First-principles data

- β′-ZnAg: PBEsol elastic tensor component C44 67.23 GPa, Poisson's ratio (Voigt–Reuss–Hill average) 0.387; vs expt.: C44 54.8 GPa (ultrasonic pulse-echo data of Matsuo 1980)